Calculated properties

We ran r2SCAN on Sr3Zn2Al7 (space group R-3m) and found that its mean atomic volume is 21 A^3/atom.
When YNi2Sn2 (space group I4/mmm) is calculated with r2SCAN, the mean atomic volume is 20 A^3/atom.
When Rb2KFeF6 (space group Fm-3m) is calculated with r²SCAN+U, the mean atomic volume is 17 A^3/atom. Measurements on Rb2KFeF6 (Fm-3m) find a volume of 17.44 Å³/atom (293 K, diffraction).
When Li2CuF6 (space group Pnnm) is calculated with r2SCAN, the mean atomic volume is 11 A^3/atom.
When CuPd2S4 (space group Fd-3m) is calculated with r2SCAN, the mean atomic volume is 18 A^3/atom.
We ran r2SCAN on Sr2Ag7Al12 (space group P-6) and found that its mean atomic volume is 19 A^3/atom.
We ran r2SCAN on SrIrO3 (space group C2/c) and found that its mean atomic volume is 12 A^3/atom.
When K4Pu3ZrS8 (space group R-3m) is calculated with r²SCAN+rVV10, the mean atomic volume is 26 A^3/atom.
When La6TeSe3S2 (space group C2/m) is calculated with r²SCAN+rVV10, the mean atomic volume is 28 A^3/atom.
When LuThPd2 (space group Amm2) is calculated with r2SCAN, the mean atomic volume is 23 A^3/atom.
We ran r²SCAN+U+rVV10 on Ag2MnBr6 (space group Pnnm) and found that its mean atomic volume is 27 A^3/atom.
We ran r²SCAN+rVV10 on C3H9SBr (space group P21/m) and found that its mean atomic volume is 10 A^3/atom. When it is measured, the volume is 11.15 Å³/atom (293 K, diffraction).
We ran r2SCAN on Y3Mg3IrCuZn (space group P-6) and found that its mean atomic volume is 22 A^3/atom.
We ran r2SCAN on Ba4Pt2Zn (space group Cm) and found that its mean atomic volume is 37 A^3/atom.
When CaMg5Au6 (space group P2/m) is calculated with r2SCAN, the mean atomic volume is 19 A^3/atom.
When Pd3AuSb (space group C2/c) is calculated with r2SCAN, the mean atomic volume is 17 A^3/atom.
We ran r2SCAN on CuBC4N4 (copper(I) tetracyanoborate) (space group P-43m) and found that its mean atomic volume is 16 A^3/atom.
We ran r2SCAN on Sc3MnGa3 (space group C2/m) and found that its mean atomic volume is 19 A^3/atom.
We ran r2SCAN on NbPt2 (space group Immm) and found that its mean atomic volume is 16 A^3/atom. Experiment gives it a volume of 15.60 Å³/atom (diffraction).
When Ba2CaPd4Bi3 (space group P-4m2) is calculated with r²SCAN+rVV10, the mean atomic volume is 26 A^3/atom.
We ran r2SCAN on SrCa2Rh (space group Cmcm) and found that its mean atomic volume is 32 A^3/atom.
We ran r²SCAN+rVV10 on Tl6IBr5 (space group C2/m) and found that its mean atomic volume is 37 A^3/atom.
We ran r²SCAN+rVV10 on La4Bi4O3S8F (space group I-42m) and found that its mean atomic volume is 22 A^3/atom.
When KTlAu2Te2 (space group P-3m1) is calculated with r²SCAN+rVV10, the mean atomic volume is 30 A^3/atom.